Within DFT-PBEsol, tetragonal CdP2 is found to have a volume per atom of 22.9 Å3/atom. In the lab, CdP2 (P43212) shows a volume of 23.04 Å³/atom (diffraction).

Within PBE+U, rhombohedral Co3F12MnRb2 in R-3m is found to have a maximum local spin moment of 3.330 μ_B.

Within MACE-MPA-0 (machine-learned potential), rhombohedral ordered Zn3Sb1.5As0.5 in R-3m is found to have a ΔHf of 0.12 eV atom⁻¹.

rhombohedral CsLuS2 in R-3m was studied in DFT-PBEsol, where its volumetric mass density equals 5.760 g cm⁻³, its nearest-neighbor distance averaged over all atoms equals 2.873 angstrom, its a equals 3.956 angstrom, its lattice parameter c equals 23.74 angstrom and its avg. NN distance at the Cs site (6 neighbors) equals 3.404 angstrom. Measurements on CsLuS2 (R-3m) find a = 3.98, c = 23.91 Å.

rhombohedral ordered In0.6Al0.4As0.4Sb0.6 in R3m (+2% biaxial strain in the (0001) plane, other dimensions held) was studied in DFT-PBE, where its nearest-neighbor distance averaged over all atoms equals 2.695 angstrom, its shortest Al nearest-neighbour distance equals 2.492 angstrom and its maximum first-shell bond length around aluminum equals 2.754 angstrom.

tetragonal ordered Sc0.5Al0.5N in P4/mmm (+2.4% biaxial strain in the (100) plane, other dimensions held) was studied in DFT-HSE06, where its calculated smallest direct gap equals 1.811 eV.

Within DFT-PBEsol, trigonal GaIn2N3 in P3m1 is found to have a ΔHf of -0.13 eV atom⁻¹.

monoclinic PtS8SnZr2 in C2/m was studied in GFN1-xTB (tight binding), where its volume per atom equals 20.2 Å3/atom.

Within SCAN, anatase-type O2Zr (+3% biaxial strain in the (001) plane, other dimensions held) is found to have a strain energy per atom of 32.29 meV per atom and an average in-plane stress (σxx + σyy)/2 (tensile > 0) of 11.53 GPa.

Within r²SCAN+rVV10, Heusler Au2InTm in Fm-3m is found to have a volume per atom of 20.5 Å3/atom. In experiments on it, the volume is 20.14 Å³/atom (diffraction).

Within GFN1-xTB (tight binding), monoclinic ordered CoNiGe0.5Si1.5 in Pm (+1.6% biaxial strain in the (001) plane) is found to have a volume per atom of 13.1 Å3/atom.

hexagonal GePd6Si2 in P-6 was studied in MACE-MPA-0 (machine-learned potential), where its volume per atom equals 14.8 Å3/atom.